Calculated properties

Ir3 V1 in Pm-3m was studied in GGA-PBEsol, where its bulk modulus equals 357 GPa.

H6 K1 Rh1 Sr1 in F-43m (ε_biax = +2% in the (110) plane) was studied in r2SCAN+D3(BJ)-ATM (remark: without LO-TO splitting), where its top optical phonon equals 1899 cm-1.

Within r2SCAN+D3(BJ)-ATM+SOC, Mg1 Rb2 S4 Si1 in I-42m is found to have a hole mass (harmonic mean over directions) of 1.668 m_e.

Br2 F2 K1 Rb1 in Cmcm (ε_biax = +1.5% in the (100) plane) was studied in r²SCAN, where its volume equals 25.9 Å³/atom.

Si3C in P-4m2 was studied in vdW-DF3-opt2, where its volume equals 14.8 Å³/atom.

Within GGA-PBEsol, F6 Pb1 Sr1 in R-3 is found to have a volume of 13.5 Å³/atom. Measurements on F6 Pb1 Sr1 (P42/mmc) find a volume of 15.20 Å³/atom (diffraction).

Within MACE-MPA-0 (machine-learned potential), Al1 Cu1 Ni2 in Fm-3m is found to have a lowest optical phonon at the zone centre (negative if imaginary) of 173.2 cm⁻¹.

Cd3 Te4 Zn1 in P3m1 was studied in PBEsol+U, where its mean electron mass equals 0.06 m_e.